First-principles data

With optB86b-vdW, we obtain for L12 Ni3Fe an average volume per atom of 10.8 Å³/atom. In the lab, Ni3Fe (Pm-3m) shows a volume of 11.14 Å³/atom (diffraction). With DFT (PBEsol), we obtain for TaVH in Cm (+0.5% biaxial strain in the (001) plane) an average volume per atom of 11.1 Å³/atom. Calculations on ordered PbHgS1.75Se0.25 in Cm, No. 8 with DFT (PBEsol) yield an average volume per atom of 28.9 Å³/atom. Calculations on ordered Hf0.75Zr0.25N in R-3m, No. 166 (+3% (10-10) biaxial strain) with DFT (PBE) yield an average volume per atom of 12.2 Å³/atom. With DFT (r2SCAN), we obtain for Ni5Li4Ga in P4/m an average volume per atom of 10.9 Å³/atom. With DFT (PBE), we obtain for Cs2LiLaCl6 (cesium lithium lanthanum chloride) in P4/mmm, No. 123 (P4/mmm configuration, 33% heteroatomic pairs) an average volume per atom of 34.6 Å³/atom. Calculations on CSiO4 in C222_1, No. 20 with MACE-MPA-0 (machine-learned potential) yield an average volume per atom of 10.6 Å³/atom. With WC, we obtain for ordered In0.5Ga0.5As0.75Sb0.25 in R3m, No. 160 (+0.75% uniaxial strain parallel to [0001]) an average volume per atom of 27.6 Å³/atom. With DFT (PBE), we obtain for Ge5Si3 in P3m1 (+1% biaxial strain in the (0001) plane) an average volume per atom of 22.9 Å³/atom. Calculations on CdI2-type stannic selenide with DFT-LDA yield an average volume per atom of 24.5 Å³/atom. In the lab, SnSe2 (P-3m1) shows a volume of 25.64 Å³/atom (diffraction). With DFT (PBE), we obtain for ZrP2 in P6/mmm an average volume per atom of 16.5 Å³/atom. Measurements on ZrP2 (Pnma) find a volume of 16.69 Å³/atom (diffraction). Calculations on ScSbSe2Te in R3m with DFT-LDA yield an average volume per atom of 25.7 Å³/atom. Calculations on TiSiC2 in R3m with PET-OMat-S (machine-learned potential) yield an average volume per atom of 11.9 Å³/atom. Calculations on BaSrTiSnO6 in Pmmm (at 2.5 GPa) with rigid-ion Morse (force field) yield an average volume per atom of 12.9 Å³/atom. Calculations on NaMnO2 (sodium manganese(III) oxide) in P-1, No. 2 (-2% (001) biaxial strain) with DFT (PBEsol) yield an average volume per atom of 10.4 Å³/atom. Experimentally, unstrained NaMnO2 (C2/m) has a volume of 10.70 Å³/atom (diffraction). With WC, we obtain for KBaI3 in Pnma, No. 62 an average volume per atom of 47.0 Å³/atom. With RPBE, we obtain for anatase titanium(IV) oxide (-1% (110) biaxial strain) an average volume per atom of 11.9 Å³/atom. Experiment gives unstrained TiO2 (I41/amd) a volume of 11.36 Å³/atom (diffraction). With MACE-MPA-0 (machine-learned potential), we obtain for tetragonal perovskite barium metatitanate (+0.5% (100) biaxial strain) an average volume per atom of 13.5 Å³/atom. Experiment gives unstrained BaTiO3 (P4mm) a volume of 12.86 Å³/atom (diffraction). With DFT (PBE), we obtain for delta-vanadium(III) nitride an average volume per atom of 8.8 Å³/atom. Experiment gives VN (Fm-3m) a volume of 8.79 Å³/atom (diffraction). With SevenNet-l3i5 (machine-learned potential), we obtain for alpha-Al2O3 in R-3c (at 2 GPa) an average volume per atom of 8.7 Å³/atom. Experimentally, Al2O3 (R-3c) at ambient pressure has a volume of 8.48 Å³/atom (diffraction). With DFT (PBE), we obtain for ordered Cd0.5Zn0.5S0.5Se0.5 in P3m1, No. 156 an average volume per atom of 24.8 Å³/atom. With DFT (PBEsol), we obtain for ordered Ta0.5Nb0.5P in Imm2, No. 44 (-2% (010) biaxial strain) an average volume per atom of 15.2 Å³/atom. Calculations on HfZrMo2N4 in Pmm2 with SevenNet-0 (machine-learned potential) yield an average volume per atom of 11.1 Å³/atom. Calculations on RuCoIr2Si8 in P2/m, No. 10 (+3% uniaxial strain parallel to [010]) with DFT (r2SCAN) yield an average volume per atom of 14.5 Å³/atom.